First-principles data

Formula	Space group	Case	measured	Theory	Remark	Volume [Å³ per atom]
Co$_4$Al$_4$SiGe	C2/m, no. 12	-	-	r2SCAN	-	12.9
L12 Pt$_3$Ag	Pm-3m, no. 221	-0.8% uniaxial strain along [001]	unstrained Pt3Ag (Pm-3m): volume 14.83 Å³/atom (diffraction)	HSE06	-	15.5
PdPt2Bi2	R-3m	-2% biaxial strain in the (0001) plane	-	LDA	-	20.2
AgZnAsSe$_4$	I-4, no. 82	-	-	SevenNet-l3i5 (machine-learned potential)	-	25.3
Pb$_2$ZnSSe$_2$	Imm2, no. 44	-	-	LDA	-	23.2
Ga$_4$AlN$_4$As	I-4m2, no. 119	-	-	HSE12	-	12.9
LaO$_2$	Amm2, no. 38	-	-	PET-OMat-S (machine-learned potential)	-	15.7
delta′-niobium mononitride	P6$_3$/mmc, no. 194	+1.6% uniaxial strain along [0001]	unstrained NbN (P63/mmc): volume 10.55 Å³/atom (diffraction)	PBEsol	-	10.5
RbCu$_3$SSe	P3m1, no. 156	-	-	MS0	-	26.1
CsKMg$_2$Sb$_2$	P4mm, no. 99	-	-	PBEsol	-	33.8
TaTiPd$_4$Zn$_2$	Cmmm, no. 65	-	-	PBEsol	doubtful: it relaxed to a cell whose proportions differ from the given one's by over 8%	14.5
Na$_4$H$_2$O$_2$BrCl	Pm, no. 6	-1% uniaxial strain along [010]	-	CAM-B3LYP	-	16.0
ordered ScAl$_{0.25}$Ga$_{0.75}$	Cm, no. 8	at 5 GPa	-	HSE06	-	18.7
NaLi5TePo2	Imm2	-	-	r2SCAN	-	26.1
Ti2Co3NiAl6	I4mm	at 6 GPa	-	optB86b-vdW	-	12.5
KTlO	R-3m, no. 166	-	KTlO (C2/m): volume 23.41 Å³/atom (diffraction)	MACE-MPA-0+D3(BJ) (machine-learned potential)	-	23.0